First-principles data

- Ca2Ag2SeTeF2 [P4mm]: optB88-vdW computed energy gap 0.95 eV
- Al3BNP3 [Cm], (010) surface, 5.2 Å film: HSE06 hybrid DFT computed energy gap 0.81 eV
- Ca2Ge3O8 [C2/m], (110) face, 15.4 Å thick: HISS computed energy gap 5.83 eV
- SrIn5 [P6/mmm], (10-10) face, 13.4 Å thick: r2SCAN meta-GGA computed energy gap 0.00 eV
- palladium monotelluride [R3m]: HSE06 hybrid DFT computed energy gap 0.00 eV; vs observed: PdTe (NiAs type, P63/mmc): band gap = 0 eV (a metal, no gap)
- SrIrGe3 [I4mm]: DFT-LDA computed energy gap 0.00 eV
- La6SbBi5 [C2/m], (010) surface, 13.9 Å film: HSE12s computed energy gap 0.00 eV
- Sb2AsS2 [C2/m]: HSE06+D3 computed energy gap 0.62 eV
- Na3Ba2SrAsSb2 [Amm2]: HSE06 hybrid DFT computed energy gap 1.42 eV
- EuPd3 [Pm-3m], (111) face, 9.5 Å thick: DFT (PBEsol) computed energy gap 0.00 eV
- Ge2Sb2SeTe4 [Cm], (010) face, 11.8 Å thick: HSE06 hybrid DFT computed energy gap 1.12 eV; vs observed: Ge2Sb2SeTe4 (alloy, R-3m): band gap = 0.59 eV (film, FTIR reflectance and ellipsometry)
- TlHClBr [Cm], (010) surface, 15.0 Å film: DFT-LDA computed energy gap 3.33 eV
- CsAgRuBr5Cl [P1]: HSE06 hybrid DFT (remark: doubtful: the cells may be in different spin or electronic states, so their differences needn't come from the stated change) computed energy gap 0.93 eV
- LaIrCoO6 [P312]: HSE06 hybrid DFT (remark: doubtful) computed energy gap 1.20 eV
- SrAuSbSe3 [P21/m], (010) surface, 6.0 Å film: HISS computed energy gap 1.57 eV
- Cd3Zn3Te3SSe2 [Cm]: HSE06 hybrid DFT computed energy gap 1.31 eV
- YMoO4 [I4_1/amd]: MS0 computed energy gap 0.17 eV
- ScNbCo2Sb2 [Pmn2_1], (100) face, 10.5 Å thick: HSE06 hybrid DFT computed energy gap 0.56 eV
- Ta2NbAl2 [P4/mbm]: HSE06 hybrid DFT computed energy gap 0.00 eV
- BaYTe2H [P4/mmm]: HSE06 hybrid DFT computed energy gap 1.54 eV
- scandium tantalate [P2_1]: HSE06 hybrid DFT computed energy gap 4.67 eV
- ZrPdSn [Pnma], (010) surface, 9.0 Å film: vdW-DF3-opt2 computed energy gap 0.00 eV
- RbTl4AgO2S [P4/mmm]: HSE06 hybrid DFT computed energy gap 0.00 eV
- Sc4HfAl2 [R-3m]: HISS computed energy gap 0.00 eV
- CaNi2SiAs [I4mm]: HSE06 hybrid DFT computed energy gap 0.00 eV
- Au3Ga2Al, (001)-cut slab, ~10 Å slab cut parallel to the {001} planes of the tetragonal parent structure: HSE06 hybrid DFT computed energy gap 0.00 eV
- MgCdSeTe [Cc], (010) surface, 13.2 Å film: r2SCAN meta-GGA computed energy gap 2.35 eV
- SrCaSi [P4/nmm]: HSE03 computed energy gap 0.71 eV
- Fe3Al2B2 [Cmmm], (110) surface, 14.2 Å film: HISS computed energy gap 0.00 eV
- HfTaS2Se2 [P2/m], atomically thin sheet, 2-layer-thick film: r2SCAN+D3(BJ) computed energy gap 0.00 eV
- Ba2MgAgAl4 [C2/m]: HSE06 hybrid DFT computed energy gap 0.00 eV
- ScRu2Ga2 [P4/mbm], (100) face, 7.0 Å thick: r2SCAN+SOC computed energy gap 0.00 eV